HSE06@PBE run on PbZnSeTe (R3m), on the lattice of PbSnSeTe finished: computed lowest direct band-gap energy E_dir = 1.167 eV
HSE06@PBE run on MgZn₃S₄ (Cm) finished: computed lowest direct band-gap energy E_dir = 3.364 eV; vs measured: Zn0.75Mg0.25S (alloy, P63mc): band gap = 3.95 eV (film, 300 K, optical transmission)
HSE06 run on Cd2SeTe, sheet (remark: doubtful: the step to a band edge, which was taken from another method's bands, may not hold here) finished: computed lowest direct band-gap energy E_dir = 0.628 eV
GW (G0W0@PBE) run on Mg₂C (magnesium methanide) (Fm3̄m), [001] axis strained by -3.6%, remaining dimensions unchanged finished: computed lowest direct band-gap energy E_dir = 2.173 eV